## Cs$_3$Mn$_4$O$_{36}$P$_{12}$ (Cm)
r2SCAN+U results
cell volume per atom: 15 Å^3/atom
experiment: Cs3Mn4O36P12 (C2/m): volume = 14.48 Å³/atom (diffraction)

## CFe$_2$Ge$_2$Hf$_2$ (C2/m)
r²SCAN results
ρλ along the worst axis: 37.8 ×10⁻¹⁶ Ω m²

## PbRb$_2$Te$_2$ (P2$_1$/c)
r2SCAN+rVV10 results
ΔE$_f$: -0.9 eV atom⁻¹

## Sc2IrPd (P4/mmm)
r²SCAN results
400–700 nm absorption cross section per volume of a sphere in water in the small-particle limit: 23 μm²/μm³
700–1350 nm absorption cross section per volume of a sphere in water in the small-particle limit: 6.6 μm²/μm³

## N$_6$Na$_3$TaU$_2$ (C2/m)
r²SCAN results
U 6d orbital occupancy per atom: 1.8
normalized first moment of the occupied U 6d projected density of states about the VBM: -3.94 eV
U 5f orbital occupancy per atom: 2.7
normalized first moment of the occupied U 5f projected density of states about the VBM: -1.53 eV
Ta 5d orbital occupancy per atom: 2.6
normalized first moment of the occupied Ta 5d projected density of states about the VBM: -4.00 eV

## CNZr$_2$ (P4/mmm)
r²SCAN results
V$_{zz}$(C): 0.08 ×10²¹ V/m²
quadrupole asymmetry parameter for carbon: 0.00
V$_{zz}$(N): -0.38 ×10²¹ V/m²
quadrupole asymmetry parameter for nitrogen: 0.00
N quadrupolar coupling constant C$_Q$ (absolute value): 0.188 MHz
highest NQR transition frequency for N: 0.141 MHz

## Ag$_8$Al$_4$La (I4/mmm)
r²SCAN results
width of the energy range where the principal components of Re ε differ in sign: 0.00 eV
⟨ε$_2$^inter⟩ (800–2500 nm): 42

## La$_2$MgNi$_2$ (Cmmm)
r²SCAN results
400–700 nm absorption cross section per volume of a sphere in water in the small-particle limit: 20 μm²/μm³
700–1350 nm absorption cross section per volume of a sphere in water in the small-particle limit: 5.0 μm²/μm³

## O$_{16}$P$_4$TbTm$_3$ (Cm)
r²SCAN results
ΔE$_f$: -3.3 eV atom⁻¹

## Mg$_2$Pt$_4$Si$_3$Zn (P$\bar{4}$m2)
r²SCAN results
400–700 nm absorption cross section per volume of a sphere in water in the small-particle limit: 20 μm²/μm³
700–1350 nm absorption cross section per volume of a sphere in water in the small-particle limit: 4.8 μm²/μm³

## Mn$_2$O$_9$PaPb$_3$ (P$\bar{3}$m1)
r2SCAN+U results
volume magnetization μ$_{0M}$: 0.41 T
DOS spin polarization at E$_F$: 100 %

## Al$_4$Co$_{25}$ (I$\bar{4}$3m)
r²SCAN results
average Co Bader charge: -0.30 e
average Al Bader charge: 1.89 e

## Ir2AgZn3 (Cmmm)
r²SCAN results
Ir 5d orbital occupancy per atom: 8.6
mean energy of the filled iridium 5d states measured from the Fermi level: -2.46 eV
Ag 4d orbital occupancy per atom: 9.8
mean energy of the filled silver 4d states measured from the Fermi level: -5.57 eV
Zn 3d orbital occupancy per atom: 10
mean energy of the filled zinc 3d states measured from the Fermi level: -7.28 eV

## La$_5$N$_8$Zr$_3$ (R$\bar{3}$m)
r²SCAN results
cell volume per atom: 16 Å^3/atom

## Au$_6$Ca$_2$In (P$\bar{3}$m1)
r²SCAN results
unscreened Drude plasma energy: 5.04 eV
smallest principal value of unscreened ħω_p: 3.61 eV
energy of the lowest-lying plasmon: 9.34 eV
negative of the ratio of the real to the imaginary part of the permittivity at 633 nm: 1.1
solar absorptance α$_s$ (opaque): 27 %
VLT (10 nm film): 32 %

## As$_2$SeSiY$_4$ (I$\bar{4}$m2)
r²SCAN results
mean energy of the filled arsenic 4p states measured from the Fermi level: -2.47 eV
Se 4p orbital occupancy per atom: 4.6
mean energy of the filled selenium 4p states measured from the Fermi level: -4.25 eV

## CHfKO$_7$P (P2$_1$)
HSE06 results
theoretical smallest valence-to-conduction band separation at the same k-point: 6.84 eV
theoretical E$_g$^SOC: 6.84 eV
theoretical direct gap E$_g$,dir with spin-orbit coupling included: 6.84 eV

## GeSiTe$_2$Zr$_2$ (P$\bar{4}$m2)
r2SCAN+rVV10 results
Zr 4d orbital occupancy per atom: 3.1
mean energy of the filled zirconium 4d states measured from the Fermi level: -2.70 eV
Ge 4s orbital occupancy per atom: 1.3
mean energy of the filled germanium 4s states measured from the Fermi level: -8.89 eV
Ge 4p orbital occupancy per atom: 2.8
Si 3p orbital occupancy per atom: 2.8

## AuPdPtSc (I$\bar{4}$m2)
r²SCAN results
plasma frequency ω$_p$: 4.66 eV
r.m.s. Fermi speed: 6.89 ×10⁵ m/s
ρλ: 16.2 ×10⁻¹⁶ Ω m²
minimum plasma energy ħω_p: 3.96 eV
largest intraband plasma frequency: 5.82 eV
ρ × λ (best axis): 10.6 ×10⁻¹⁶ Ω m²

## Ca3LaZn8 (R3m)
r²SCAN results
400–700 nm absorption cross section per volume of a sphere in water in the small-particle limit: 21 μm²/μm³
700–1350 nm absorption cross section per volume of a sphere in water in the small-particle limit: 2.9 μm²/μm³

## HgCrIO6 (P312)
r²SCAN results
energy above the convex hull: 46 meV atom⁻¹
atomisation energy per atom: 3.40 eV atom⁻¹
mass per unit volume: 6.99 g/cm^3
formation enthalpy with spin-orbit coupling: -0.914 eV atom⁻¹

## CdSb$_2$Se$_4$ (C2/m)
r2SCAN with spin–orbit coupling results
valence-band spin-splitting energy: 0.00 meV
α (VB spin splitting): 0.00 eV Å
SOC-induced conduction-band spin splitting: 0.00 meV
conduction-band spin-splitting coefficient α: 0.00 eV Å

## C9H14Br2N4 (P21/m)
r2SCAN+rVV10 results
energy above the convex hull: 217 meV atom⁻¹
atomisation energy per atom: 4.42 eV atom⁻¹
mass per unit volume: 1.89 g/cm^3

## AsHNa$_2$O$_4$ (P2$_1$)
r²SCAN results
H 1s orbital occupancy per atom: 0.4
normalized first moment of the occupied H 1s projected density of states about the VBM: -6.43 eV
As 4s orbital occupancy per atom: 0.5
normalized first moment of the occupied As 4s projected density of states about the VBM: -7.85 eV
As 4p orbital occupancy per atom: 1.2
normalized first moment of the occupied As 4p projected density of states about the VBM: -3.99 eV

## half-Heusler BiLaPd
r2SCAN+rVV10 results
energy above the convex hull: 0.0 meV atom⁻¹
atomisation energy per atom: 4.83 eV atom⁻¹
mass per unit volume: 9.23 g/cm^3
formation enthalpy with spin-orbit coupling: -1.068 eV atom⁻¹

## HfCu6Al6 (Immm)
r²SCAN results
ρλ along the worst axis: 17.3 ×10⁻¹⁶ Ω m²

## Ni$_2$RhSb (I$\bar{4}$m2)
r²SCAN results
400–700 nm absorption cross section per volume of a sphere in water in the small-particle limit: 20 μm²/μm³
700–1350 nm absorption cross section per volume of a sphere in water in the small-particle limit: 4.7 μm²/μm³

## calcium scandium germanate garnet
r²SCAN results
V$_{zz}$(O): 9.24 ×10²¹ V/m²
quadrupole asymmetry parameter for oxygen: 0.13
O quadrupolar coupling constant C$_Q$ (absolute value): 5.72 MHz
highest NQR transition frequency for O: 1.71 MHz

## Nb6VRu5 (Cmmm)
r²SCAN results
reflectance at a wavelength of 450 nm: 59 %
reflectance at a wavelength of 550 nm: 61 %
reflectance at a wavelength of 633 nm: 61 %
reflectance at a wavelength of 650 nm: 61 %

## sodium tetrafluoroaurate (I4/mcm)
r²SCAN results
modulus of rigidity: 20.3 GPa
modulus of elasticity: 51.9 GPa
Poisson's ratio ν: 0.28
mass per unit volume: 5.97 g/cm^3
bulk modulus of elasticity: 39.1 GPa
universal anisotropy index (5G_V/G$_R$ + K$_V$/K$_R$ − 6): 0.35
experiment: density = 5.88 g/cm³ (KBrF4 type, powder, X-ray density)

## Ir$_2$PdRh$_3$ (P4/mmm)
r²SCAN results
reflectance at a wavelength of 450 nm: 76 %
reflectance at a wavelength of 550 nm: 80 %
reflectance at a wavelength of 633 nm: 80 %
reflectance at a wavelength of 650 nm: 80 %

## Al$_3$GaPt$_2$ (Pmc2$_1$)
r²SCAN results
interband contribution to ε$_2$ at 3 eV: 15
interband contribution to ε$_2$ at 5 eV: 9.0